Computed values

PBE run on ordered Zr0.5Ti0.5O2 (Pmn21, #31), (100) face, 5.9 Å thick finished: electron affinity = 3.50 eV
PBEsol run on ordered Cd0.5Zn0.5F2 (Cmmm, #65), (010) face, 14.0 Å thick finished: electron affinity = 5.47 eV
HSE06@PBE run on rock-salt NaF, (001) face, 9.4 Å thick finished: electron affinity = 0.96 eV
PBEsol run on baddeleyite-type HfO2, (001) face, 7.8 Å thick (remark: doubtful: the cells may differ in a second way, such as a distortion that only some of them made, so their differences needn't come from the stated change) finished: electron affinity = 2.93 eV [expt.: HfO2 (phase not stated): electron affinity = 2.5 eV]
HSE06@PBE run on moganite (SiO2), (001) face, 13.7 Å thick finished: electron affinity = 4.07 eV [expt.: SiO2 (amorphous): electron affinity = 0.9 eV (300 K, approximate)]
r2SCAN+D3(BJ) run on BeCl2 (P-3m1, #164), free-standing 2D crystal, N = 2 layers finished: electron affinity = 1.44 eV
r2SCAN+D3(BJ) run on BiSb5Te9 (Cm), sheet, 2 layers finished: electron affinity = 4.25 eV
LDA run on HfGeO4 (Cmmm, #65), (100) face, 12.9 Å thick finished: electron affinity = 6.96 eV
revPBE run on θ-Al2O3, (100) face, 17.4 Å thick finished: electron affinity = 2.37 eV [expt.: Al2O3 (phase not stated): electron affinity = 1.92 eV]
RPBE run on GaAl2N3 (Cmc21, #36), (100) face, 9.4 Å thick finished: electron affinity = 2.89 eV
PBEsol run on Sc2GaN3 (P-3m1, #164), (10-10) face, 8.1 Å thick finished: electron affinity = 3.46 eV
PBEsol run on ordered Mg0.5Zn0.5F2 (Cmmm, #65), (100) face, 6.7 Å thick finished: electron affinity = 4.88 eV
r²SCAN run on sphalerite ZnSe, (110) face, 10.0 Å thick finished: electron affinity = 3.63 eV [expt.: electron affinity = 4.12 eV ((110) face, photoemission ionisation energy minus band gap)]
rVV10 run on orthorhombic Sb2Se3 (Pnma, #62), free-standing 2D crystal, N = 2 layers finished: electron affinity = 4.52 eV [expt.: Sb2Se3 (Pnma): electron affinity = 4.15 eV]
PBE run on ordered Sc0.75In0.25N (P21/m, #11), (010) face, 6.5 Å thick finished: electron affinity = 3.15 eV
HSE03 run on In5GaSe6, sheet (remark: doubtful) finished: electron affinity = 4.34 eV